{"formula": "Cd2As3I", "sg": "C2/c", "xc": "DFT-r2SCAN", "mean atomic volume [Å^3/atom]": 27.2, "observed": "volume = 26.35 Å³/atom (diffraction)"}
{"formula": "Co4MnTh", "sg": "Cmmm, orthorhombic", "xc": "DFT-r2SCAN", "mean atomic volume [Å^3/atom]": 15.0}
{"formula": "strontium hexagallate", "sg": "P63/mmc, hexagonal", "xc": "r2SCAN+rVV10", "mean atomic volume [Å^3/atom]": 10.3}
{"formula": "CdHgMg2S4", "sg": "I-42m, tetragonal", "xc": "DFT-HSE06", "mean atomic volume [Å^3/atom]": 24.1}
{"formula": "ordered SrSe0.25S0.75", "sg": "C2/m, monoclinic", "xc": "DFT-r2SCAN", "mean atomic volume [Å^3/atom]": 28.4}
{"formula": "Ga2Y4O9", "sg": "P21/c, monoclinic", "xc": "r2SCAN+rVV10", "mean atomic volume [Å^3/atom]": 13.9}
{"formula": "RhBa2C2", "sg": "P-3m1, trigonal", "xc": "DFT-r2SCAN", "mean atomic volume [Å^3/atom]": 23.6}
{"formula": "Al22Mg7O40", "sg": "Cm, monoclinic", "xc": "DFT-r2SCAN", "mean atomic volume [Å^3/atom]": 9.4}
{"formula": "ZrGa2F6", "sg": "P-3m1, trigonal", "xc": "r2SCAN+rVV10", "mean atomic volume [Å^3/atom]": 18.3}
{"formula": "D022 NbAl3", "sg": "I4/mmm", "xc": "r2SCAN+rVV10", "mean atomic volume [Å^3/atom]": 15.7}
{"formula": "Sc2SO10Se2", "sg": "P21/c, monoclinic", "case": "NSP calculation", "xc": "r2SCAN+rVV10", "mean atomic volume [Å^3/atom]": 13.7}
{"formula": "alpha-BiSeO3Cl", "xc": "r2SCAN+rVV10", "mean atomic volume [Å^3/atom]": 18.0, "observed": "BiSeO3Cl (Pna21): volume = 18.27 Å³/atom (diffraction)"}